First-principles data

Q: What does r2SCAN give for In2Zn3Te6 [R3, #146]?
A: The atomic volume is 32 Å³ per atom.

In the lab, SnO2 (P42/mnm) shows a volume of 11.91 Å³/atom (diffraction).
Task: estimate the r2SCAN result for pyrite-type SnO2 [Pa-3, #205].
Answer: atomic volume 11 Å³ per atom